DFT results

trigonal ScAlN₂ [P3m1, #156], uniaxial strain ε = +3.6% along [112̄0] by DFT (PBE) -> lattice constant a 3.352 Å, lattice constant c 5.107 Å, density 3.272 g/cm³, mean distance to the nearest neighbour 1.951 Å, shortest distance from Sc to its first shell of neighbours 2.035 Å, longest distance from Sc to its first shell of neighbours 2.169 Å
rhombohedral Sn₂SSe [R3̄m, #166], R3̄m atomic arrangement with 50% mixed pairs by DFT (PBEsol) -> lattice constant a 4.137 Å, lattice constant c 80.85 Å, density 5.795 g/cm³, mean distance to the nearest neighbour 2.902 Å
monoclinic Si₄CGe₃ [Pm, #6] by DFT (PBE) -> lattice constant a 6.501 Å, lattice constant b 3.767 Å, lattice constant c 12.36 Å, density 3.755 g/cm³, mean distance to the nearest neighbour 2.209 Å, β of the conventional cell 90.45 °
rhombohedral Hf₂ZrS₆ [R3̄, #148], (0001) biaxial strain, ε = +2.25% by PBE+D3(BJ) -> lattice constant a 6.393 Å, lattice constant c 17.07 Å, density 5.282 g/cm³, mean distance to the nearest neighbour 2.555 Å, shortest distance from Hf to its first shell of neighbours 2.552 Å, longest distance from Hf to its first shell of neighbours 2.553 Å
orthorhombic Ag₂PdO₂ [Immm, #71] by DFT (PBE) -> lattice constant a 3.045 Å, lattice constant b 4.565 Å, lattice constant c 10.23 Å, density 8.269 g/cm³, mean distance to the nearest neighbour 2.150 Å, shortest distance from Pd to its first shell of neighbours 2.061 Å; vs measured: a = 3.008 Å (X-ray powder diffraction, on the paper's own axes)
tetragonal sodium iron arsenide [P4/nmm, #129] by DFT (PBE) (remark: doubtful) -> lattice constant a 3.926 Å, lattice constant c 6.895 Å, density 4.806 g/cm³, mean distance to the nearest neighbour 2.559 Å, shortest distance from Na to its first shell of neighbours 2.991 Å, longest distance from Na to its first shell of neighbours 3.225 Å; vs measured: a = 3.947 Å (tetragonal 111-type)
rock-salt TiC [Fm-3m], +2% biaxial strain in the (111) plane by DFT (PBEsol) -> lattice constant a 4.335 Å, density 4.887 g/cm³, mean distance to the nearest neighbour 2.167 Å, shortest distance from Ti to its first shell of neighbours 2.167 Å, longest distance from Ti to its first shell of neighbours 2.167 Å, strain normal to the (111) plane -1.246 %; vs measured: unstrained TiC (Fm-3m): a = 4.326 Å (polycrystal, neutron irradiated, 10^20 n/cm2, X-ray diffraction); unstrained TiC (cubic, Fm-3m): density 4.93 g/cm³ (293 K)
Ba2LaTaO6 [R-3], at 16 GPa by DFT (PBE) -> lattice constant a 6.026 Å, lattice constant c 14.18 Å, density 7.712 g/cm³, mean distance to the nearest neighbour 2.135 Å, shortest distance from O to its first shell of neighbours 1.977 Å, longest distance from O to its first shell of neighbours 1.977 Å
TiSiS2 [Pmm2] by PBE+D3(BJ) -> lattice constant a 3.262 Å, lattice constant b 3.325 Å, lattice constant c 6.068 Å, density 3.535 g/cm³, mean distance to the nearest neighbour 2.445 Å, shortest distance from Ti to its first shell of neighbours 2.502 Å
ScMn6Sn6 [P6/mmm], spins alternating (0001) planes by DFT (PBEsol) -> lattice constant a 5.350 Å, lattice constant c 8.767 Å, density 8.305 g/cm³, mean distance to the nearest neighbour 2.702 Å; vs measured: ScMn6Sn6 (P6/mmm): a = 5.465, c = 8.961 Å (powder X-ray diffraction)
orthorhombic GeSi₃O₈ [Cmmm, #65] by DFT (PBEsol) -> lattice constant a 5.988 Å, lattice constant b 6.034 Å, lattice constant c 5.466 Å, density 4.790 g/cm³, mean distance to the nearest neighbour 1.781 Å, shortest distance from Si to its first shell of neighbours 1.763 Å
orthorhombic CdSn₃S₃Te [Pmm2, #25] by DFT (PBEsol) -> lattice constant a 4.088 Å, lattice constant b 5.922 Å, lattice constant c 8.159 Å, density 5.821 g/cm³, mean distance to the nearest neighbour 2.788 Å
monoclinic Ti₂WNiSi₄ [Pm, #6], (100) biaxial strain, ε = -2% by DFT (PBEsol) -> lattice constant a 5.084 Å, lattice constant b 3.581 Å, lattice constant c 5.964 Å, density 6.931 g/cm³, mean distance to the nearest neighbour 2.402 Å, shortest distance from Ni to its first shell of neighbours 2.301 Å
rock-salt germanium monoselenide [Fm3̄m, #225], at 0.5 GPa by r2SCAN meta-GGA -> lattice constant a 5.605 Å, density 5.720 g/cm³, mean distance to the nearest neighbour 2.802 Å, shortest distance from Se to its first shell of neighbours 2.802 Å, longest distance from Se to its first shell of neighbours 2.802 Å, change in volume -0.773 %; vs measured: GeSe (high-temperature cubic B1, Fm-3m) at ambient pressure: a = 5.73 Å; GeSe (orthorhombic, Pnma) at ambient pressure: density 5.6 g/cm³ (298 K)
Al3As2Sb [I-4m2] by DFT (PBE) -> lattice constant a 4.172 Å, lattice constant c 17.69 Å, density 3.803 g/cm³, mean distance to the nearest neighbour 2.533 Å
trigonal WMo₃Se₂Te₆ [P3m1, #156], (0001) biaxial strain, ε = -1.2% by r2SCAN+rVV10 -> lattice constant a 3.439 Å, lattice constant c 28.01 Å, density 8.076 g/cm³, mean distance to the nearest neighbour 2.654 Å, shortest distance from Te to its first shell of neighbours 2.702 Å, longest distance from Te to its first shell of neighbours 2.710 Å
trigonal TiW₂NbS₈ [P3m1, #156] by PBE+D3(BJ) -> lattice constant a 3.221 Å, lattice constant c 23.87 Å, density 5.922 g/cm³, mean distance to the nearest neighbour 2.422 Å, shortest distance from S to its first shell of neighbours 2.399 Å, longest distance from S to its first shell of neighbours 2.452 Å
InGaAs2 [R-3m], -0.8% biaxial strain in the (0001) plane by DFT (PBE) -> lattice constant a 3.913 Å, lattice constant c 19.50 Å, density 6.440 g/cm³, mean distance to the nearest neighbour 2.742 Å, shortest distance from As to its first shell of neighbours 2.698 Å, longest distance from As to its first shell of neighbours 2.874 Å
ZrSnS₄, freestanding sheet, uniaxial strain of +0.75% in the sheet plane, transverse to the shortest primitive vector by DFT (PBEsol) -> lattice constant a 3.625 Å, lattice constant b 6.425 Å, mean distance to the nearest neighbour 2.546 Å, height between the outermost atoms 2.919 Å, shortest distance from Zr to its first shell of neighbours 2.544 Å, longest distance from Zr to its first shell of neighbours 2.616 Å
tetragonal TiCoAgAl [P4mm, #99], (001) biaxial strain, ε = -1.2% by DFT (PBEsol) -> lattice constant a 2.806 Å, lattice constant c 7.081 Å, density 7.199 g/cm³, mean distance to the nearest neighbour 2.547 Å, shortest distance from Al to its first shell of neighbours 2.451 Å, longest distance from Al to its first shell of neighbours 2.981 Å
orthorhombic Co₃Ni₂Si₁₀ [Immm, #71], (100) biaxial strain, ε = -3% by DFT (PBE) -> lattice constant a 3.882 Å, lattice constant b 5.219 Å, lattice constant c 18.47 Å, density 5.105 g/cm³, mean distance to the nearest neighbour 2.258 Å, shortest distance from Si to its first shell of neighbours 2.240 Å
rock-salt silver(I) bromide, (111) biaxial strain, ε = +1% by DFT (PBEsol) -> lattice constant a 5.683 Å, density 6.797 g/cm³, mean distance to the nearest neighbour 2.842 Å, shortest distance from Ag to its first shell of neighbours 2.842 Å, longest distance from Ag to its first shell of neighbours 2.842 Å, strain normal to the (111) plane -1.550 %; vs measured: unstrained AgBr (face centered cubic, Fm-3m): density 6.47 g/cm³; unstrained AgBr (sodium chloride structure, Fm-3m): a = 5.77 Å (298 K)
trigonal ZrNb₃Mo₂N₆ [P3m1, #156], (0001) biaxial strain, ε = +1.2% by DFT (PBE) -> lattice constant a 2.971 Å, lattice constant c 17.36 Å, density 8.082 g/cm³, mean distance to the nearest neighbour 2.226 Å, shortest distance from Nb to its first shell of neighbours 2.215 Å, longest distance from Nb to its first shell of neighbours 2.263 Å
WS2 [P63/mmc] by PBE+D3(BJ) -> lattice constant a 3.153 Å, lattice constant c 12.13 Å, density 7.888 g/cm³, mean distance to the nearest neighbour 2.408 Å, shortest distance from W to another atom 2.408 Å; vs measured: a = 3.154 Å (2H), density 7.5 g/cm³ (tungstenite, hexagonal, 283 K)
monoclinic Si₁₁C [Pm, #6], (001) biaxial strain, ε = -0.5% by r2SCAN meta-GGA -> lattice constant a 6.422 Å, lattice constant b 3.702 Å, lattice constant c 9.149 Å, density 2.450 g/cm³, mean distance to the nearest neighbour 2.195 Å, shortest distance from Si to its first shell of neighbours 1.940 Å
hexagonal Fe₃TlTe₃ [P6₃/m, #176] by DFT (PBEsol) -> lattice constant a 9.190 Å, lattice constant c 4.147 Å, density 8.264 g/cm³, mean distance to the nearest neighbour 2.671 Å; vs measured: a = 9.35, c = 4.223 Å (diffraction)
cubic SrTaO₃ by DFT (PBE) -> lattice constant a 4.066 Å, density 7.823 g/cm³, mean distance to the nearest neighbour 2.201 Å; vs measured: SrTaO3 (Pm-3m): a = 4.05 Å (film, 74 nm, FFT of cross-sectional TEM image)
orthorhombic Ni₃Zn₃GaSb [Amm2, #38] by DFT (PBEsol) -> lattice constant a 4.225 Å, lattice constant b 5.411 Å, lattice constant c 9.409 Å, density 8.704 g/cm³, mean distance to the nearest neighbour 2.504 Å, shortest distance from Ga to its first shell of neighbours 2.476 Å
monoclinic Si₂COS [Cc, #9] by DFT (PBEsol) -> lattice constant a 9.320 Å, lattice constant b 6.175 Å, lattice constant c 5.451 Å, density 2.465 g/cm³, mean distance to the nearest neighbour 1.783 Å, β of the conventional cell 93.05 °
tetragonal TiMoRu₃Ni₃ [P4mm, #99] by r2SCAN meta-GGA -> lattice constant a 3.728 Å, lattice constant c 7.415 Å, density 10.04 g/cm³, mean distance to the nearest neighbour 2.562 Å
tetragonal InScPI [P4mm, #99], at 1.5 GPa by rev-vdW-DF2 -> lattice constant a 3.656 Å, lattice constant c 8.429 Å, density 4.682 g/cm³, mean distance to the nearest neighbour 2.828 Å, shortest distance from I to its first shell of neighbours 3.190 Å, longest distance from I to its first shell of neighbours 3.190 Å
orthorhombic SiSn [Pmma, #51] by DFT (PBEsol) -> lattice constant a 4.170 Å, lattice constant b 4.245 Å, lattice constant c 6.017 Å, density 4.577 g/cm³, mean distance to the nearest neighbour 2.510 Å, shortest distance from Si to its first shell of neighbours 2.430 Å